We ran GGA-PBEsol on Ge substituting for Zn (site 2 of 8) in ZnS (P3m1) (12.5% Ge) (remark: doubtful: the cells may differ in a second way, such as a distortion that only some of them made, so their differences needn't come from the stated change) and found that its computed largest E<sub>g</sub> near the Fermi energy is 1.384 eV and its computed highest occupied to lowest unoccupied eigenvalue gap is 1.384 eV. Measurements on ZnS (sphalerite, F-43m) find a band gap of 3.8 eV (p-type).

We ran r2SCAN+rVV10 on a tantalum atom occupying a lanthanum lattice site (Ta<sub>La</sub>) in rhombohedral LaGaO<sub>3</sub> (R-3c) (on 1 of 8 sublattice sites) and found that its computed largest E<sub>g</sub> near the Fermi energy is 3.498 eV. Measurements on undoped LaGaO3 (Pnma) find a band gap of 4.4 eV.

We ran r²SCAN on a tin atom occupying a silicon lattice site (Sn<sub>Si</sub>) in wurtz-stannite Ag<sub>2</sub>CdSiS<sub>4</sub> (on 1 of 4 sublattice sites) and found that its computed largest E<sub>g</sub> near the Fermi energy is 1.320 eV and its computed highest occupied to lowest unoccupied eigenvalue gap is 1.320 eV. In the lab, undoped Ag2CdSiS4 (Pmn21) shows a band gap of 2.56 eV (powder, diffuse reflectance).

We ran LMBJ on a neutral missing cesium atom (v<sub>Cs</sub>) in monoclinic CsAuZnSe<sub>2</sub> (C2/m) (30-atom simulation cell) and found that its computed largest E<sub>g</sub> near the Fermi energy is 2.759 eV and its computed highest occupied to lowest unoccupied eigenvalue gap is 0.000 eV.